DFT results

PBE+D3(BJ) run on HfNCl [R-3m], +0.5% biaxial strain in the (0001) plane finished: computed smallest valence-to-conduction band gap at the same k-point = 2.482 eV; vs expt.: unstrained HfNCl (R-3m): smallest direct gap = 4.0 eV (powder, optical spectroscopy)
HSE06+D3(BJ)-ATM run on 2H-copper gallium oxide, ε_biax = +1% in the (0001) plane finished: computed smallest valence-to-conduction band gap at the same k-point = 3.425 eV; vs expt.: unstrained CuGaO2 (Pna21): band gap = 1.47 eV (powder, diffuse reflectance absorption edge)
r²SCAN run on tin(II) sulfide, 2D slab, +0.75% equibiaxial in-plane strain (remark: doubtful: it relaxed to a cell whose proportions differ from the given one's by over 8%) finished: computed smallest valence-to-conduction band gap at the same k-point = 2.176 eV
r²SCAN+D3(BJ) run on magnesium silicon nitride [R3m] finished: computed smallest valence-to-conduction band gap at the same k-point = 2.159 eV; vs expt.: MgSiN2 (Pna21): smallest direct gap = 6.35 eV (film, optical transmittance)
PBE run on yttrium tantalate [P-4m2] (remark: doubtful) finished: computed smallest valence-to-conduction band gap at the same k-point = 2.840 eV; vs expt.: YTaO4 (C2/c): band gap = 5.0 eV (transmittance)
GW (G₀W₀@PBE) run on wurtzite aluminium phosphide [P63mc], keeping the GaP lattice finished: computed smallest valence-to-conduction band gap at the same k-point = 3.320 eV; vs expt.: unstrained AlP (F-43m): smallest direct gap = 3.6 eV (298 K)
HSE06@PBE run on magnesium tin selenide MgSnSe2 [P4mm] finished: computed smallest valence-to-conduction band gap at the same k-point = 1.266 eV
HSE06 run on ordered Hf0.5Zr0.5S2 [P3m1] finished: computed smallest valence-to-conduction band gap at the same k-point = 2.470 eV